Computed values

Q: What does r2SCAN give for Cu2HgBr3I (P1)?
A: The hole mass (harmonic mean over directions) is 0.930 m_e.

Task: estimate the r2SCAN result for MnP-type vanadium monosulfide (biaxial ε_∥ = +0.5%, (001) plane) (remark: without LO-TO splitting).
Answer: highest zone-center phonon frequency 400 cm⁻¹

Task: estimate the r2SCAN result for WC (Cmcm) (on the lattice of WB).
Answer: density of states within about 0.2 eV of the Fermi level 0.403 states/eV per atom and mean Fermi velocity 6.401 10⁵ m/s

Q: What does r2SCAN give for MgZnTe2 (Pmc21)?
A: The computed smallest direct gap is 2.169 eV.

Q: What does r2SCAN give for tetragonal AgCuIn₂S₄ (I-42m, no. 121)?
A: The elastic constant C13 is 57.86 GPa, the elastic constant C33 is 80.65 GPa, the elastic constant C44 is 29.15 GPa, the Poisson's ratio (Hill average) is 0.359, the longitudinal speed of sound in a polycrystal is 4.444 km/s and the transverse speed of sound in a polycrystal is 2.084 km/s.

Task: estimate the PBEsol result for monoclinic Pd₆Sc₄TiV (C2/m, no. 12).
Answer: density of states within about 0.4 eV of the Fermi level 0.918 states/eV per atom, spin polarisation near the Fermi level 12.39 %, shear modulus (Hill average) 28.56 GPa, Young's modulus (Hill average) 79.85 GPa, highest zone-centre vibration of the computed cell 250.9 cm⁻¹ and largest spin moment on one atom 2.353 μB

Task: estimate the r2SCAN result for tetragonal HfO₄Sn₂ (P4₂/mbc, no. 135).
Answer: formation energy -2.35 eV per atom

Q: What does MACE-MPA-0 (machine-learned potential) give for monoclinic HfLu₃Pd₄ (Cm, no. 8)?
A: The highest zone-centre vibration of the computed cell is 140.7 cm⁻¹ and the energy of mixing from LuPd and HfPd in the Cmcm structure is 24.97 meV/atom.

Q: What does WC give for tetragonal AsCa₄ClSe₂ (I4/mmm, no. 139) (remark: doubtful: it includes the strain energy of another functional's geometry)?
A: The formation energy is -1.88 eV per atom.

Task: estimate the OFR2 result for tetragonal RuSiY₂ (P4/mmm, no. 123).
Answer: volume 20.3 Å³ per atom

Experimentally, unstrained NbAs (I41md) has a volume of 17.39 Å³/atom (diffraction).
Q: What does PBEsol give for tetragonal NbAs (niobium arsenide) (I4₁md, no. 109) (biaxial ε_∥ = +2%, (110) plane)?
A: The volume is 17.7 Å³ per atom.

Task: estimate the SCAN result for Ca4TeSe3 (Pm-3m).
Answer: computed smallest direct gap 2.351 eV

Q: What does PBEsol give for In4Ga3P3As4 (R3m) (-3% uniaxial strain along [0001])?
A: The computed band gap is 0.19 eV.

Q: What does HSE06 give for cubic AlHgScZn (F-43m, no. 216)?
A: The lowest optical phonon at the zone centre (negative if imaginary) is 107.4 cm⁻¹.

As measured, AgSe2Y (orthorhombic, AgErSe2 type, P212121) has a density of 5.79 g/cm³ (X-ray density).
Task: estimate the r2SCAN result for monoclinic AgSe₂Y (C2/m, no. 12).
Answer: density 5.612 g/cm³, mean distance to the nearest neighbour 2.700 Å, lattice constant a 15.58 Å, lattice constant b 4.190 Å, lattice constant c 7.218 Å and β of the conventional cell 117.0 °

Task: estimate the r2SCAN result for rhombohedral AlBaCaCu (R3m, no. 160).
Answer: volume 33.7 Å³ per atom